MgZn2Te3 in Imm2 / GAM / average volume per atom: 32.8 Å3/atom
orthorhombic ordered Hf0.75Zr0.25 in Cmmm / BLYP / average volume per atom: 23.3 Å3/atom
tetragonal KNaLiVSe4 in I-4 / r2SCAN meta-GGA / average volume per atom: 27.5 Å3/atom
rhombohedral HfNbC2 in R-3m, (11-20) biaxial strain, ε = +3% / DFT-LDA / average volume per atom: 11.9 Å3/atom
CaAuZn2Sn in Fmm2 / GGA-PBEsol / average volume per atom: 20.8 Å3/atom
tetragonal Zr4RhGe in I422 / r2SCAN+SOC / average volume per atom: 19.8 Å3/atom
rhombohedral KB2BiO6 in R-3 / GGA-PBEsol / average volume per atom: 13.5 Å3/atom
tetragonal LaYO2Se in I4mm / TM / average volume per atom: 18.9 Å3/atom
tetragonal ZrTiPt2Si2 in P-4m2 / r2SCAN+D3(BJ) / average volume per atom: 17.7 Å3/atom
ilmenite-type CaSnO3, ε_[11-20] = -2%, uniaxial / CAM-B3LYP / average volume per atom: 13.3 Å3/atom [experiment: unstrained CaSnO3 (R-3): volume = 13.29 Å³/atom (diffraction)]
monoclinic K3Tl2InO6 in C2/m / r2SCAN+D3(BJ)-ATM / average volume per atom: 15.2 Å3/atom
monoclinic Ca2Ge3O8 in C2/m / GGA-PBEsol / average volume per atom: 11.6 Å3/atom
rhombohedral HfMnCu3Zn in R3m / MACE-MPA-0 (machine-learned potential) (remark: not the ground state) / average volume per atom: 14.1 Å3/atom
AlAs in P42/mnm / DFT-LDA / average volume per atom: 23.5 Å3/atom [experiment: AlAs (F-43m): volume = 22.67 Å³/atom (diffraction)]
rhombohedral CsScSe2 in R-3m / GGA-PBEsol / average volume per atom: 28.0 Å3/atom
cubic ZnCuSi in F-43m / GGA-PBEsol / average volume per atom: 14.8 Å3/atom
orthorhombic Rb4I3BrF4 in Amm2, ε_[001] = +1%, uniaxial / WC / average volume per atom: 28.0 Å3/atom
monoclinic CsKBe2Br6 in Cm, (100) biaxial strain, ε = -0.75% / GGA-PBEsol / average volume per atom: 31.1 Å3/atom
tetragonal CuHg2GaSe4 in I-42m / GGA-PBEsol / average volume per atom: 24.9 Å3/atom
monoclinic Ta2NbSe6H3 in Cm / rVV10 / average volume per atom: 17.5 Å3/atom
tetragonal YPtAuAg in I-4m2, ε_[001] = +0.5%, uniaxial / r2SCAN+rVV10 / average volume per atom: 18.4 Å3/atom
hexagonal TiZn3 in P6_3/mmc / GGA-PBEsol / average volume per atom: 14.2 Å3/atom [experiment: TiZn3 (Pm-3m): volume = 15.20 Å³/atom (diffraction)]
tetragonal MnW5Si2 in P-4m2 / r2SCAN meta-GGA / average volume per atom: 14.2 Å3/atom
trigonal Ba3SrNb2O9 in P-3m1, ε_[11-20] = +1%, uniaxial / MACE-MPA-0 (machine-learned potential) / average volume per atom: 16.5 Å3/atom [experiment: unstrained Ba3SrNb2O9 (P63/mmc): volume = 16.33 Å³/atom (diffraction)]